* Ag2MgSrSi2 (P-3m1): DFT-HSE06 (remark: without LO-TO splitting) top optical phonon 255 cm⁻¹
* quaternary Heusler SnNiCoMn, +1% biaxial strain parallel to (001), zero out-of-plane strain: HISS density of states within about 0.2 eV of the Fermi level 0.178 states/eV per atom, spin polarisation near the Fermi level 29.82 %, largest spin moment on one atom 4.287 μB, energy relative to the unstrained cell 2.399 meV/atom, mean in-plane stress, positive in tension 2.458 GPa
* Mg3VO4 (P2/c): HISS calculated smallest direct gap 4.787 eV, largest spin moment on one atom 2.397 μB
* SnCuNi2 (I4/mmm), +2% biaxial strain parallel to (001), zero out-of-plane strain: DFT-HSE06 (remark: doubtful: it relaxed to a cell whose proportions differ from the given one's by over 8%; without LO-TO splitting) top optical phonon 214 cm⁻¹
* MgCN2 (P63/mmc), [1-100]–[0001] shear strain: +2.25%: DFT-r2SCAN (remark: without LO-TO splitting) top optical phonon 2288 cm⁻¹
* oP10-CrB4: vdW-DF-cx (remark: doubtful: it includes the strain energy of another functional's geometry) energy of formation -0.37 eV per atom
* HgAg2SiSTe3 (Cm): DFT (LDA) lowest optical phonon at the zone centre (negative if imaginary) 25.04 cm⁻¹
* CoZr2Si2 (C2/m), -3% [100] uniaxial strain, lateral dimensions fixed: AM05 density of states within about 0.2 eV of the Fermi level 0.682 states/eV per atom
* AlV4C2P (P-6m2): DFT-PBEsol (remark: without LO-TO splitting) top optical phonon 689 cm⁻¹
* SrMgAg (P4/nmm), on the lattice of SrMgZn: DFT-HSE06 density of states within about 0.2 eV of the Fermi level 0.661 states/eV per atom
* CrNb5 (Cmmm): DFT-HSE06 density of states within about 0.2 eV of the Fermi level 0.965 states/eV per atom
* AuTa (P4/nmm): PET-OMAD-S (machine-learned potential) (remark: without LO-TO splitting) top optical phonon 175 cm⁻¹
* Mg2Si (Fm-3m), +1.2% [001] uniaxial strain: LDA (VWN) (remark: doubtful: the gap is so narrow that the bands may be crossed or inverted) calculated band gap 0.13 eV [lab value: unstrained Mg2Si (cubic, Fm-3m): band gap 0.77 eV]
* TiO2(B) (C2/m), +0.5% uniaxial strain along [010]: SCAN0 calculated smallest direct gap 5.654 eV [lab value: unstrained TiO2 (anatase, I41/amd): smallest direct gap 3.5 eV]
* Sn4NiMn3Lu2 (C222): DFT-r2SCAN (remark: doubtful) energy of formation -0.23 eV per atom
* Cu3FeSi6N6 (P-31m): PBEsol+SOC calculated band gap 0.00 eV
* BeSr2Sb2 (Cmc21): DFT-HSE06 energy of formation -0.82 eV per atom
* PtPd2ZrSc2 (Immm): PET-OMat-S (machine-learned potential) (remark: doubtful: the cell and its end members may not have kept one structure) energy of mixing from Sc2ZrPt3 and Sc2ZrPd3 in the Immm structure 13.66 meV/atom
* Ta4CoP (I422): DFT-HSE06 volume 15.3 Å³ per atom
* HfV2Si6 (C222): DFT-PBEsol lowest optical phonon at the zone centre (negative if imaginary) 113.5 cm⁻¹
* rutile SnO2 (P42/mnm): DFT-r2SCAN lowest optical phonon at the zone centre (negative if imaginary) 119.1 cm⁻¹
* Ga3RuZn2 (R-3m): PET-OMat-S (machine-learned potential) bulk modulus 92 GPa
* Sr2Mg2ZnAg3Si4 (Cm): DFT-r2SCAN (remark: doubtful: it includes the strain energy of another functional's geometry) energy of mixing from SrMgAg2Si2 and SrMgZn2Si2 in the P-3m1 structure 4.120 meV/atom
* SrO (P4/nmm): rVV10 volume 17.2 Å³ per atom [lab value: SrO (Fm-3m): volume 17.01 Å³/atom (diffraction)]
* MgIn2PbCl6 (R3): DFT-r2SCAN lowest optical phonon at the zone centre (negative if imaginary) 16.88 cm⁻¹, mean electronic relative permittivity 3.819, long-wavelength refractive index (mean over directions) 1.954, birefringence (extraordinary less ordinary index) -0.043
* NaAgLiSb (P63mc): vdW-DF-cx volume 22.1 Å³ per atom
* GeSi4C5 (P3m1), on the lattice of SnSi4C5: DFT-HSE06 calculated smallest direct gap 3.858 eV
* NbTaLi2O6 (Amm2), -0.5% isotropic strain within the (001) plane: DFT-PBEsol calculated band gap 3.42 eV
* V3Sb (Pm-3n), on the lattice of V3Ge: HSE12s calculated band gap 0.00 eV [lab value: unstrained V3Sb (A15, Pm-3n): band gap 0 eV (a metal, no gap)]
* Ga2Te5 (I4/m), +1.5% [100] uniaxial strain: LDA (VWN) calculated band gap 0.94 eV [lab value: Ga2Te5 (I4/m): smallest direct gap 1.36 eV (film, optical absorption corrected for scattering)]
* VSnSSe3 (Cm), on the lattice of ZrSnSSe3: rVV10 density of states within about 0.2 eV of the Fermi level 0.505 states/eV per atom, spin polarisation near the Fermi level 82.15 %, largest spin moment on one atom 1.283 μB
* Hf2H4SeS3 (Cm): TASK calculated band gap 1.85 eV